Compound  Symmetry  System  Functional  Remark  Result  lab value
Ni4SnSb  P4mm  -  HSE06 hybrid DFT  -  DOS within ~0.2 eV of EF 0.425 states/eV per atom; single-crystal elastic constant C11 171.7 GPa; single-crystal elastic constant C12 132.7 GPa; single-crystal elastic constant C13 107.7 GPa; single-crystal elastic constant C33 238.7 GPa; single-crystal elastic constant C44 -38.28 GPa  -
orthorhombic sodium tantalum oxide  Cmmm  -  GLLB-SC  -  electron band mass 0.64 m_e  -
tetragonal copper indium telluride  I-42d  -1% (001) biaxial strain  HSE06 hybrid DFT  -  calculated band gap 1.02 eV  unstrained CuInTe2 (I-42d): band gap = 0.95 eV
InGeP  P3m1  -0.75% biaxial strain in the (0001) plane  r2SCAN meta-GGA  -  cell volume per atom 24.5 Å^3/atom  -
monoclinic SnZn5SeTe5  Cm  -  r2SCAN meta-GGA  doubtful  electron band mass 0.29 m_e  -
orthorhombic FeCoB2  Pmc2_1  -  r2SCAN meta-GGA  -  net magnetization 0.28 μB per atom  -
hexagonal gold monosulfide  P6_3/mmc  -  HSE06+D3(BJ)  -  calculated band gap 0.00 eV  -
tetragonal In2GaAlO4  I-4  -  r2SCAN meta-GGA  -  calculated band gap 1.90 eV  -
monoclinic GeSb2SeTe3  Pm  -3% (001) biaxial strain  rev-vdW-DF2  -  a 7.066 Å; lattice parameter b 4.093 Å; c 14.31 Å; density 6.337 g/cm^3; average nearest-neighbor distance 2.898 Å; min. Sb–1NN distance 2.941 Å  -
monoclinic K2AuCuTe2  C2/m  -  DFT-LDA  -  cell volume per atom 31.2 Å^3/atom  -
hexagonal Ti4AlC2O  P-6m2  -  HSE06 hybrid DFT  -  frequency of the lowest Γ-point optical mode (negative values denote imaginary frequencies) 106.8 cm^-1  -
monoclinic In2Al3AsSb4  Cm  -  r2SCAN meta-GGA  -  formation enthalpy -0.29 eV/atom  -
orthorhombic nitrogen oxychloride  Pnma  external pressure of 1 GPa  rVV10  -  cell volume per atom 16.8 Å^3/atom  -
tetragonal W4Mo3  I4/mmm  [110] axis strained uniaxially by +2%  r2SCAN meta-GGA  -  ΔE vs. the undeformed cell 7.051 meV/atom; uniaxial stress σ (positive in tension) 7.267 GPa  -
Pt3Ti2CuAl6  Cmmm  -  r2SCAN meta-GGA  -  DOS within ~0.4 eV of EF 0.452 states/eV per atom  -
KTaO3  Pm-3m  +2.25% shear strain between [110] and [001]  DFT (PBEsol)  -  ΔE vs. the undeformed cell 2.004 meV/atom; shearing stress (τ) 2.239 GPa  -